compound & symmetry & case & theory & calculated electronic band gap [eV] & lab value \\
\hline
iridium (Ir) & Cm, #8 & spin-restricted & DFT (r2SCAN) & 0.0 & Ir (phase not stated): band gap = 0 eV (metallic, no gap) \\
BaPbO$_{2}$ & C2/c, #15 & - & hybrid DFT (HSE06) & 2.6 & - \\
Mg4ZnO5 & Immm & - & hybrid DFT (HSE06) & 5.2 & - \\
BiCu16Zn8Si7Te31I & Cm & - & HSEsol & 1.0 & - \\
CuInS2 & Pna21 & - & hybrid DFT (HSE06) & 1.3 & CuInS2 (I-42d): band gap = 1.5 eV (optical absorption and thermoreflectance) \\
RbNaCaLu$_{4}$O$_{8}$ & P2/c, #13 & - & hybrid DFT (HSE06) & 5.4 & - \\
Cd3(SH)S2Cl & C2/c & - & hybrid DFT (HSE06) & 2.8 & - \\
Pb$_{21}$RhV$_{6}$O$_{28}$(PO$_{4}$)$_{7}$ & R3, #146 & - & hybrid DFT (HSE06) & 2.7 & - \\
La$_{4}$C$_{9}$ & R3c, #161 & - & hybrid DFT (HSE06) & 1.0 & - \\
antimony tribromide (SbBr$_{3}$) & R$\bar{3}$, #148 & - & hybrid DFT (HSE06) & 3.4 & - \\
SrCaSiB2O7 & Cmm2 & - & HSEsol & 7.2 & - \\
MnAl$_{2}$As$_{3}$ & R3m, #160 & - & DFT (r2SCAN) & 0.0 & - \\
bismuth oxyselenide (Bi$_{2}$O$_{2}$Se) & I4/mmm, #139 & - & hybrid DFT (HSE06) & 1.1 & - \\
monoclinic bismuth titanate & - & - & G0W0 with spin-orbit coupling & 3.9 & Bi4Ti3O12 (phase not stated): band gap = 3.1 eV \\
Mg$_{4}$Ti$_{3}$O$_{10}$ & C2/c, #15 & - & hybrid DFT (HSE06) & 5.0 & - \\
Na$_{11}$La$_{3}$H$_{8}$O$_{6}$ & Cmmm, #65 & - & hybrid DFT (HSE06) & 4.4 & - \\